According to PBEsol, Sc2GaBi3 in P-6m2, no. 187 has a calculated band gap of 0.00 eV.
According to GW (G0W0 from PBE), β-HGaO2 has a calculated band gap of 5.40 eV. Experiment gives HGaO2 (Pnma) a band gap of 4.9 eV (nanostructure, UV-vis absorption).
At the GLLB-SC level, SnZnO2 in P4mm, no. 99 (pressure: 4 GPa) shows a calculated band gap of 1.60 eV.
According to LDA, Cs6OI4 in R-3c, no. 167 has a calculated band gap of 2.28 eV.
According to PBE, yttrium dialuminide in Fd-3m, no. 227 (+1% (001) biaxial strain, out-of-plane dimension fixed) has a calculated band gap of 0.00 eV. Experiment gives unstrained YAl2 (Fd-3m) a band gap of 0 eV (a metal, no gap).
At the rev-vdW-DF2 level, Ge2SbGaTe5 in P3m1 shows a calculated band gap of 0.00 eV.
According to LDA, LiTi3O6 in P-3m1, no. 164 has a calculated band gap of 0.00 eV.
According to GW (G0W0 from PBE), GeSi2 in C2/m, no. 12 has a calculated band gap of 0.88 eV.
At the RPBE level, KAgBrI in R3m, no. 160 (pressure: 1 GPa) shows a calculated band gap of 2.38 eV.
At the AM05 level, ordered Ti2Ge0.5Si0.5 in P-6m2, no. 187 shows a calculated band gap of 0.00 eV.
According to HSE06@PBE, Li2NbBiO6 in R-3, no. 148 has a calculated band gap of 2.94 eV.
According to HSE06, GeO2 in P41212 (at 4 GPa) has a calculated band gap of 5.32 eV. Experiment gives GeO2 (rutile, P42/mnm) at ambient pressure a band gap of 4.68 eV.
According to PBE, CuAu-ordered GaP0.5As0.5 has a calculated band gap of 0.81 eV. In experiments on GaP0.5As0.5 (alloy, F-43m), the band gap is 2.0 eV (300 K).
At the GW (G0W0 from PBE) level, LaOF in F-43m shows a calculated band gap of 7.47 eV.
At the HSE06 level, K2TaVO6 in Fm-3m, no. 225 shows a calculated band gap of 1.86 eV.
According to PBE, TaVN2 in P-6, no. 174 (+1.5% [0001] uniaxial strain) has a calculated band gap of 0.00 eV.
At the r2SCANh level, titanium dioxide in P42/nmc, no. 137 shows a calculated band gap of 3.74 eV. Experiment gives TiO2 (phase not stated) a band gap of 3.0 eV (298 K).
At the PBEsol level, NaLiNbO2 in Cm shows a calculated band gap of 0.00 eV.
According to r2SCAN+D3(BJ), tsumoite (bismuth monotelluride) (+2.4% (0001) biaxial strain, out-of-plane dimension fixed) has a calculated band gap of 0.00 eV.
At the HSE06 level, Sn2OF2 in C2/m (-0.8% biaxial strain in the (100) plane) (remark: doubtful: the cell may not be fully relaxed) shows a calculated band gap of 3.25 eV.
At the r2SCANh level, SrPbSbI in R3m (on the lattice of SrPbAsI) shows a calculated band gap of 1.98 eV.
At the PBE0@PBE level, a sheet of Mo3S4Te2 (+1.6% uniaxial strain along a shortest lattice vector, other dimensions held) shows a calculated band gap of 2.63 eV.
According to r2SCAN, ZrNbRu2Si2 in Pm (+2% biaxial strain in the (010) plane) has a calculated band gap of 0.00 eV.
At the HSE06@PBE level, LaSiGeTaO8 in I-4m2, no. 119 (+1.5% (100) biaxial strain, out-of-plane dimension fixed) shows a calculated band gap of 4.82 eV.
According to PBEsol, Gd2GaAlO6 in C2/m, no. 12 has a calculated band gap of 2.86 eV.
According to optB88-vdW, Hf4Pt3NiGe4 in R3m, no. 160 (at the lattice parameters of Ti4Pt3NiGe4) has a calculated band gap of 0.86 eV.
According to PBEsol, Pb2P2S7 in C2, no. 5 (+1% [001] uniaxial strain) has a calculated band gap of 1.59 eV.
At the PBE level, ordered Ga0.75Al0.25Sb in P3m1, no. 156 shows a calculated band gap of 0.00 eV.
At the HSE06@PBE level, WSSe in R3m, no. 160 shows a calculated band gap of 1.25 eV. As measured, WSSe (R3m) has an optical gap of 1.84 eV (film, 1 layer, photoluminescence band centre).
At the rSCAN level, CdZn3S2Te2 in Cmm2, no. 35 (+1% (010) biaxial strain) shows a calculated band gap of 1.16 eV.
According to r2SCAN, L12 Cu3Al has a calculated band gap of 0.00 eV.
At the MS2 level, wurtzite CuCl in P63mc shows a calculated band gap of 0.70 eV. In the lab, CuCl (F-43m) shows a band gap of 3.3 eV (at the zone centre).